Crystal, Symmetry, Theory, Remark, Result, expt.
Pt3ZnB(0001), R-3m, DFT (r2SCAN), -, work function Φ 5.2 eV, -
La3SbO7, Cmcm, r²SCANh, without LO-TO splitting, highest-frequency Γ mode without LO–TO splitting 743 cm^-1, -
Cu2ZnGeSe2S2, C2, HSE06+D3, -, formation energy -0.5 eV/atom, -
PrCu4Al, Cmmm, DFT (r2SCAN), -, bulk modulus 109 GPa, -
Ca4Rh3, C2/c, anisotropic Eliashberg theory in r²SCAN, -, "T_c (anisotropic Eliashberg, r2SCAN, any SOC correction included) 0.1 K", -
Sc5Nb2C7, Cmmm, DFT (PBEsol), the magnetic order is undecided, net magnetization 0.1 μB/atom, -
TaAl2(012), Pnma, DFT (r2SCAN), -, E_surf 1.9 J m-2, -
InGeO3, P-31m, hybrid DFT (HSE06), -, theoretical band gap 2.8 eV, -
Li3In2, R-3m, optB86b-vdW, -, theoretical band gap 0.0 eV, -
orthorhombic Gd2TiO5, -, "HSE06, on the structure from r²SCAN", -, ion-clamped dielectric constant 3.95, -
AgCuAl2S4, I-4, hybrid DFT (HSE06), -, net magnetization 0.0 μB/atom, -
Mg2BiN, Cmcm, DFT (r2SCAN), -, average volume per atom 19 Å³ per atom, -
cubic spinel CdIn2O4, -, hybrid DFT (HSE06), -, net magnetization 0.0 μB/atom, -
Mg6MnO8, Fm-3m, Boltzmann equation in r²SCAN+U, without scattering by spins, "lattice thermal conductivity anisotropy κ_max/κ_min at room temperature (r2SCAN+U, BTE) 1.00; lowest directional κ_L at room temperature (r2SCAN+U, phonon BTE) 16.91 W/m-K; κ_l,avg at room temperature from r²SCAN+U 16.91 W/m-K", -
Zr2Ag3, P4/nmm, DFT (r2SCAN), -, density 8.69 g/cm3; energy relative to competing phases 15 meV/atom; E_coh 4.08 eV/atom; electronic density of states at the Fermi level N(E_F) 0.31 per eV per atom, -
MgTi4N5, C2/m, DFT (r2SCAN), -, width of the photon-energy interval showing hyperbolic behaviour 0.00 eV; CIELAB chroma 23; L* 55; a* 22; CIELAB yellow-blue coordinate b* 6; lowest principal plasma energy 4.29 eV, -
ZrSiO4, I4_1/amd, Boltzmann equation in r²SCAN, -, ratio of coherence conductivity κ_c to total lattice thermal conductivity κ_L at room temperature (BTE with the r2SCAN functional) 1.66 %; max-to-min anisotropy ratio of the phonon thermal conductivity at room temperature from r²SCAN BTE calculations 1.20; smallest principal value of the lattice thermal conductivity tensor at room temperature from the Boltzmann transport equation with r²SCAN 20.20 W/m-K; r2SCAN Boltzmann-equation mean phonon linewidth relative to frequency at room temperature 0.89 %; lattice thermal conductivity (κ_xx + κ_yy + κ_zz)/3 at room temperature in r2SCAN 21.52 W/m-K, "thermal conductivity 5.02 W/(m K) (zircon, ceramic, 298 K)"
Na2GeO3, P2_12_12_1, hybrid DFT (HSE06), -, net magnetization 0.0 μB/atom, -
MgAuGa, P-62m, r²SCAN+rVV10, -, formation energy -0.4 eV/atom, -
LiZn3Ga, P21/m, DFT (r2SCAN), -, density 6.16 g/cm3; energy relative to competing phases 50 meV/atom; E_coh 1.89 eV/atom; electronic density of states at the Fermi level N(E_F) 0.20 per eV per atom, -
CoNb2O6, Pbcn, r²SCAN+U, -, average volume per atom 11 Å³ per atom, volume 11.32 Å³/atom (diffraction)
chalcopyrite AgGaSe2, -, hybrid DFT (HSE06), -, "κ_L along the highest-κ_L direction (BTE, HSE06, 300 K) 1.24 W/m-K", -
SO2F2, P41212, r²SCAN+rVV10, -, density 2.40 g/cm3; energy relative to competing phases -81 meV/atom; E_coh 3.74 eV/atom, -
δ-SrSiO3, -, PBE0, -, theoretical band gap 6.9 eV, -